Calculated properties

AuCo₂Sc₅ in No. 69, Au-site Cu (CuAu), 1 in 4 | optPBE-vdW (remark: doubtful: it includes the strain energy of another functional's geometry) | substitution energy: 1.46 eV
ilmenite SnZnO₃, Sn-site Se (SeSn), 1 in 8 | GGA-PBEsol (remark: doubtful: this method may have relaxed the cell to another structure than the given one) | substitution energy: 3.75 eV
TiV2Mn in Immm, (100) surface, 4.4 Å film | PBEsol+DMFT | largest lasting moment of a d shell in the paramagnet: 3.282 μB | largest instantaneous moment of a d shell: 3.497 μB
Sn₃Pb₃S₂Se₄(10-10) surface in No. 164, 10.9 Å film | r²SCAN | surface energy: 0.32 J/m²
CuNiPd₆ in No. 123, Ni-site Ir (IrNi), 1 in 4 | r²SCAN | substitution energy: 0.36 eV
Ga₆P₅As in No. 157, P-site Sn (SnP) (site 2 of 2), 1 in 15 | r²SCAN | lattice constant a: 6.728 Å | lattice constant c: 6.447 Å | mean distance from the doped site to its 4 nearest neighbours: 2.549 Å | change in volume per atom: 2.033 %
As₂O₃ in No. 5, isolated sheet, 2 layers | HSE06+D3 | mean distance to the nearest neighbour: 1.774 Å | height between the outermost atoms: 6.320 Å | mean spacing of the layers: 4.696 Å
Al₄Mg₂Sr₃(110) surface in No. 12, 8.8 Å film | GGA-PBEsol | surface energy: 0.58 J/m²
FeTaZr₂(110) surface in No. 99, 4.4 Å film | HSE | density of states within about 0.2 eV of the Fermi level: 0.553 states/eV per atom | spin polarisation near the Fermi level: -9.31 % | largest spin moment on one atom: 2.596 μB
PtRh₃Ir₃ in No. 148 | GGA-PBEsol | formation energy: -0.01 eV per atom
HZn₂BO₄ in No. 4, B-site Si (SiB), 25% Si | HSE | computed widest gap near the Fermi level: 2.282 eV | computed gap between filled and empty levels: 1.861 eV | net spin moment of the cell: 1 μB | largest spin moment on one atom: 0.110 μB [experiment: undoped HZn2BO4 (P21): band gap = 5.33 eV (powder, 295 K, diffuse reflectance)]
NiS₆F₂ in No. 12 | r2SCAN+rVV10 (remark: not the ground state) | mean electron effective mass: 1.10 electron masses
Ga₂B₄As₃Sb₃ in No. 156, neutral vacancy on the Ga sublattice (VGa) (next to 3 As and 1 Sb), 36-atom cell | r²SCAN | computed gap between filled and empty levels: 0.000 eV
Rb₂PoCl₆(101) surface in No. 87, 11.9 Å film | HSEsol | ionization potential: 7.47 eV
BaP₂O₄H₄ in No. 68, neutral vacancy on the O sublattice (VO), 44-atom cell, from the pure elements | GGA-PBEsol (remark: doubtful: it includes the strain energy of another functional's geometry) | formation energy: 4.25 eV
ScSbTe₃ in No. 62 | BEEF-vdW | hole mass (harmonic mean over directions): 0.795 m_e